Simulation summary

Compound, Space group, Case, Theory, Remark, Result, experimental value
Ba2Ca3Ag2, "C2/m, no. 12", -, DFT (r2SCAN), -, cell volume per atom 38.8 Å^3/atom, -
InSe3, "P1, no. 1", -, PET-OMat-S+D3(BJ) (machine-learned potential), without LO-TO splitting, top zone-centre optical mode 236 cm^-1, -
Mg2HgZnS4, R3m, -, DFT (r2SCAN), -, formation energy -1.12 eV/atom, -
CoCuAl, "P21/m, no. 11", -, TM, -, calculated bandgap 0.00 eV, -
Sr3YRhO6, "R-3c, no. 167", "calcium incorporated on the yttrium sublattice, 1 in 4", DFT (PBEsol), -, M_tot per cell 0.955 Bohr magnetons; largest local spin magnetic moment μ_spin 0.185 Bohr magnetons, -
Mg2Co2Ge, "C2/m, no. 12", -, MS-PBEl, -, "near-Fermi-level density of states (DOS, window half-width ≈ 0.4 eV) 0.561 states/eV per atom; spin polarization around the Fermi energy -4.01 %; largest local spin magnetic moment μ_spin 0.494 Bohr magnetons", -
ScMnGe, "P4/nmm, no. 129", -, PBEsol+SOC, -, "near-Fermi-level density of states (DOS, window half-width ≈ 0.2 eV) 0.682 states/eV per atom; largest local spin magnetic moment μ_spin 2.120 Bohr magnetons; maximum absolute m_orb over all atomic sites 0.015 Bohr magnetons", -
Zr2In(001) surface, "C2/m, no. 12", 13.8 Å film, HSE03, doubtful: it includes the strain energy of another functional's geometry, surface energy γ 1.53 J/m², -
GaAl2AsSb2, "P3m1, no. 156", "tin incorporated on the aluminum sublattice (site 1 of 4), 1 in 16", DFT-LDA, "doubtful: the moment doesn't fit the electron count, so bands are partly filled on this k-mesh", M_tot per cell 0.555 Bohr magnetons; largest local spin magnetic moment μ_spin 0.132 Bohr magnetons, -
MoRu2Al, P4/mmm, "(110) surface, 8.4 Å film", DFT (PBEsol), -, "near-Fermi-level density of states (DOS, window half-width ≈ 0.2 eV) 0.781 states/eV per atom", -
Pt5Al(110) surface, "P4/mmm, no. 123", 5.9 Å film, DFT (r2SCAN), -, mean nearest-neighbour (NN) spacing 2.606 Å; slab thickness d between the centres of the outermost atoms 4.393 Å; shortest interatomic distance 2.511 Å, -
β-germanium nitride, "P63/m, no. 176", "magnesium incorporated on the germanium sublattice, 1 in 12", DFT (PBEsol), "doubtful: the moment doesn't fit the electron count, so bands are partly filled on this k-mesh", M_tot per cell 1.835 Bohr magnetons; largest local spin magnetic moment μ_spin 0.345 Bohr magnetons, -
Sr2ZnSb2, Cmc21, "Ga substituting for Zn, 1 in 6", hybrid DFT (HSE06), -, calculated largest Eg near the Fermi energy 0.682 eV; calculated highest occupied to lowest unoccupied eigenvalue gap 0.000 eV, -
orthorhombic ZnGeN2, Pna21, "Sn substituting for Ge, 1 in 8", hybrid DFT (HSE06), -, calculated largest Eg near the Fermi energy 2.968 eV; calculated highest occupied to lowest unoccupied eigenvalue gap 2.968 eV, undoped ZnGeN2 (Pna21): band gap = 3.42 eV (powder)
HfTi2V2N5, "I4/mmm, no. 139", -, MACE-MPA-0 (machine-learned potential), -, elastic stiffness c44 99.81 GPa; isotropic Poisson ratio (VRH) 0.285; longitudinal wave speed cL in a polycrystal 7.477 km/s; S-wave velocity of the polycrystalline material 4.103 km/s; Debye temperature ΘD from the average sound velocity 636.0 K, -
WMoSe2Te2, Cm, "sheet, 2 layers", r2SCAN+D3(BJ), -, cleavage energy 0.44 J/m², -